Crystal; Space group; Case; Functional; Remark; Result; experimental value
trigonal Mn2NCl; P3m1, #156; -; PET-OMat-S (machine-learned potential); -; formation energy from the elements -0.39 eV atom⁻¹; -
tetragonal Ba2ScTaO6; P4/mmm, #123; -; MACE-MPA-0 (machine-learned potential); -; cell volume per atom 14.5 Å^3/atom; -
orthorhombic Fe2Co2PdNi3; Pmm2, #25; -; LDA; -; magnetic moment per atom 1.38 μB per atom; -
monoclinic ZrO2; P21/c; +2% uniaxial strain along [001]; HSE06@PBE; -; computed Eg (direct) 5.669 eV; unstrained ZrO2 (monoclinic, P21/c): smallest direct gap 5.3 eV (electron energy loss spectroscopy)
BaCr2Ta2O9; Cmc21; -; PBE+U; -; magnetic moment per atom 0.43 μB per atom; -
tetragonal LuKTe2; I4/mcm, #140; constrained to the LuTlTe2 lattice; vdW-DF-C09; -; electron effective mass 1.05 m_e; -
trigonal Ta3W3C2N; P3, #143; -; GGA-PBEsol; -; cell volume per atom 12.8 Å^3/atom; -
rhombohedral NaTaO3; R-3, #148; -; GGA-PBE; doubtful; harmonic mean of the directional hole effective masses 2.315 m_e; -
Si2CO6; C222; -; GGA-PBE; -; electron effective mass 0.54 m_e; -
B2PN; -; ultrathin sheet, uniaxial strain of -0.8% parallel to the shortest primitive vector; HSE; -; ionization potential 5.40 eV; -
Cs2AgSbI6; P4/mmm; +2.4% biaxial strain in the (100) plane; SevenNet-l3i5 (machine-learned potential); -; cell volume per atom 46.6 Å^3/atom; -
tetragonal AuSbO2; P4mm, #99; -; GGA-PBE; doubtful; formation energy from the elements -0.34 eV atom⁻¹; -